Calculated properties

Crystal; Space group; System; Theory; Bulk modulus [GPa]; experiment
BeAl2O4; No. 186; -; r2SCAN; 233; BeAl2O4 (Pnma): bulk modulus = 240 GPa (single crystal, aggregate average of measured single-crystal elastic constants)
NiAlBO4; No. 62; -; r2SCAN+U; 202; -
Mn3Fe; P63/mmc; no spin; PBE; 287; -
MgNiBN; No. 129; -; PBE; 154; -
LiAlH4; No. 82; -; r2SCAN; 4; -
CeGdNiCu; Amm2; -; r2SCAN; 59; -
ScNi2Ga; No. 62; -; PBE; 120; -
Ra7SrO8; No. 123; -; r2SCAN+rVV10; 73; -